Computed values

yttrium cobalt copper carbide Y2CoCuC (P4/mmm), at the lattice parameters of Y2CoPdC by rSCAN -> net moment 0.00 μB/atom
L12 CrPt3 (Pm-3m), -0.75% biaxial strain in the (001) plane by BEEF-vdW -> net moment 0.69 μB/atom; vs experimental value: CrPt3 (Pm-3m): net moment = 0.63 μB/atom (from the magnetisation, on an annealed alloy)
titanium telluride TiTe2 (I4/mmm) by SCAN+rVV10 -> net moment 0.47 μB/atom
thallium erbium telluride TlErTe2 (R-3m) by DFT (r2SCAN) (remark: not the ground state; doubtful: the cell isn't fully relaxed) -> net moment 0.73 μB/atom
lithium uranium oxide Li3UO4 (I4/mmm) by DFT (PBEsol) -> net moment 0.12 μB/atom
Ru2Co2Ni intermetallic (P2/m), under biaxial strain of -2% in the (001) plane by hybrid DFT (HSE06) -> net moment 1.30 μB/atom
strontium gold cobalt silicide Sr2AuCoSi2 (P-4m2) by DFT (PBEsol) (remark: not the ground state) -> net moment 0.16 μB/atom
HgMn4S2Te3 (R3m) by HISS (remark: not the ground state) -> net moment 2.00 μB/atom
V2Mn3 intermetallic (I4/mmm), at the lattice parameters of V2Ru3 by DFT (r2SCAN) (remark: doubtful) -> net moment 0.91 μB/atom
full-Heusler VRu2Si, at 2.5 gigapascals by LAK (remark: not the ground state) -> net moment 0.25 μB/atom
Heusler NbCo2Al (Fm-3m), +1.6% biaxial strain in the (001) plane, other dimensions held by DFT (PBEsol) -> net moment 0.50 μB/atom; vs experimental value: unstrained NbCo2Al (L2_1, Fm-3m): saturation moment per atom = 0.338 μB
MnCoNiTl (F-43m) by LDA+SOC -> net moment 1.22 μB/atom